Crystal	Symmetry	measured	Theory	Atomic volume [A^3/atom]
chalcopyrite ZnSnAs2	-	volume = 25.04 Å³/atom (diffraction)	PBEsol	25.0
tetragonal Hf2Au	I4/mmm	volume = 20.19 Å³/atom (diffraction)	r²SCAN	20.2
rhombohedral BiFeO3	R3c	volume = 12.46 Å³/atom (298 K, diffraction)	PBE0	12.6
RbPb2Br5	I4/mcm	volume = 32.05 Å³/atom (diffraction)	AM05	33.9
B2 ScIr	Pm-3m	volume = 16.48 Å³/atom (diffraction)	PBE	16.8
cubic Nb3Sn	-	volume = 18.64 Å³/atom (diffraction)	r2SCAN+D3	18.4
defect chalcopyrite CdIn2Te4	-	volume = 34.10 Å³/atom (diffraction)	HSE06	36.4
δ-HfN	-	volume = 11.53 Å³/atom (diffraction)	vdW-DF-cx	11.5